Al2RhC4O4Cl7 (P-1): theory against experiment

Volume
- experiment: 23.80 Å³/atom (diffraction)
- calculated, r²SCAN+rVV10: 21.76 Å³/atom